Computed values

- GaAlAsSb (R3m): DFT (PBEsol) bulk modulus 58 GPa
- chalcopyrite LiInTe2 (I-42d): CHGNet 0.3.0 (machine-learned potential) bulk modulus 32 GPa
- HfTiV2Zn12 (I4/mmm, No. 139): PET-MAD-S 1.6 (machine-learned potential) bulk modulus 108 GPa
- Ge3Si3N8 (R-3m, No. 166): PET-OMAD-S (machine-learned potential) bulk modulus 268 GPa
- NiZnInBi (P3m1, No. 156): MACE-MPA-0 (machine-learned potential) bulk modulus 57 GPa
- Cs2CaZnBr6 (Fm-3m, No. 225): PBE+D3 bulk modulus 28 GPa
- FeCoNi (C2/m, No. 12): MACE-MPA-0 (machine-learned potential) bulk modulus 167 GPa [measured: FeCoNi (alloy, Fm-3m): bulk modulus 177 GPa (from single-crystal sound velocities)]
- Hf2S3Se (Cm, No. 8): MACE-MPA-0+D3(BJ) (machine-learned potential) bulk modulus 41 GPa
- InGaAl4B2P8 (Pm): GFN1-xTB (tight binding) bulk modulus 82 GPa
- beta-dialuminium titanium pentaoxide (Cmcm, No. 63): DFT (PBEsol) bulk modulus 194 GPa
- InGa4PSb4 (Cm): DFT (PBEsol) bulk modulus 54 GPa
- SnSi2Ge3 (Cmc21): PET-OMAD-S (machine-learned potential) bulk modulus 66 GPa
- CsSrBr2Cl (Pm, No. 6): rev-vdW-DF2 bulk modulus 20 GPa
- Nb3InN4 (Pm-3m): PET-OMAD-S (machine-learned potential) bulk modulus 237 GPa
- CdInAlO4 (Imma, No. 74): SevenNet-0 (machine-learned potential) bulk modulus 144 GPa
- ScAlO3 (C2/m): MACE-MPA-0+D3(BJ) (machine-learned potential) bulk modulus 164 GPa [measured: ScAlO3 (Pnma): bulk modulus 218 GPa (isothermal equation of state from diffraction to 5.2 GPa)]
- AlGa2F9 (P-3m1, No. 164): SevenNet-0 (machine-learned potential) bulk modulus 113 GPa
- Ti5Ni2PdSi8 (Pm): MACE-MPA-0 (machine-learned potential) bulk modulus 123 GPa
- ZB gallium monoarsenide: r2SCAN+D4 bulk modulus 76 GPa [measured: bulk modulus 75.3 GPa (zincblende)]
- Zn4Te3Se (P-43m, No. 215): DFT (PBEsol) bulk modulus 53 GPa
- In2AlGaO6 (R3, No. 146): DFT (PBEsol) bulk modulus 195 GPa
- AgSb (P4/mmm, No. 123): PET-OMat-S (machine-learned potential) bulk modulus 64 GPa
- Sr2HfTiO6 (P4mm, No. 99): DFT (PBEsol) bulk modulus 157 GPa
- TiNbCN (P4/mmm, No. 123): PET-OMat-S (machine-learned potential) bulk modulus 274 GPa